## perovskite YFeO3
PBE+D3 results
remark: the highest polar mode's
transverse optical phonon frequency at the Γ point: 523 cm-1

## A15 Ti3Ir in Pm-3n
SCAN results
a: 4.978 Å
lab value: a = 5.01 Å (A15)

## rock salt CsF
PBE0 results
a: 6.066 Å
lab value: a = 6.01 Å (rock-salt, 298 K)

## orthorhombic ZnSb in Pbca
r²SCAN+D4 results
C33: 104 GPa
C44: 23.2 GPa
C66: 38.8 GPa

## GdNi in Cmcm
HSE06 results
a: 3.733 Å
unit-cell edge length b: 10.219 Å
cell length c: 4.318 Å
lab value: a = 3.764, b = 10.329, c = 4.242 Å (diffraction, on the paper's own axes)

## Ce3Al in P63/mmc
MS2 results
P-wave velocity: 3.21 km s⁻¹
shear wave velocity: 1.84 km s⁻¹
θ_D: 203 K

## BaCoF4 in Cmc21
r²SCAN0 results
local spin moment on Co: 2.65 Bohr magnetons
lab value: ordered moment 3.4 μB (for Co, 4.7 K)

## La5Ge3 in P63/mcm
revTPSS results
magnetization M: 0.0 μB per atom

## YbVO4 in I41/amd
PBE results
remark: without LO-TO splitting
maximum zone-center phonon frequency (no LO-TO splitting): 866 cm-1
lab value: highest zone-centre phonon 901 cm⁻¹ (Raman)

## RbBi2 in Fd-3m
PBE results
enthalpy of formation: -0.3 eV per atom

## hcp Tm in P63/mmc
OFR2 results
P-wave velocity: 3.10 km s⁻¹
shear wave velocity: 1.86 km s⁻¹
θ_D: 198 K
lab value: longitudinal speed of sound 3.009 km/s (293 K), transverse speed of sound 1.809 km/s (293 K), Debye temperature 200 K (low-temperature limit)

## CrBr3 in R-3
LDA results
enthalpy of formation: -0.7 eV per atom
lab value: formation enthalpy -432.6 kJ/mol (298.15 K)

## tetragonal LaC2 in I4/mmm
PET-OMat (a learned potential that was trained on PBE), at its own relaxed structure and not DFT's results
volume per atom: 17 Å3/atom
lab value: volume 16.95 Å³/atom (diffraction)

## Bi12SiO20 in I23
r²SCAN0 results
G_iso: 29.6 GPa
Young's modulus (isotropic average): 77.4 GPa
orientation-averaged Poisson's ratio: 0.306
C11: 137 GPa
C12: 31.1 GPa
C13: 31.1 GPa
lab value: shear modulus 33 GPa, Young's modulus 84 GPa, Poisson's ratio 0.28, C11 129.8 GPa, C12 29.4 GPa (sillenite)

## SrMgSnSe4 in Fdd2
r²SCAN+D3 results
enthalpy of formation: -1.3 eV per atom

## HfGeO4 in I41/a
RPBE results
calculated minimum direct energy gap: 3.96 eV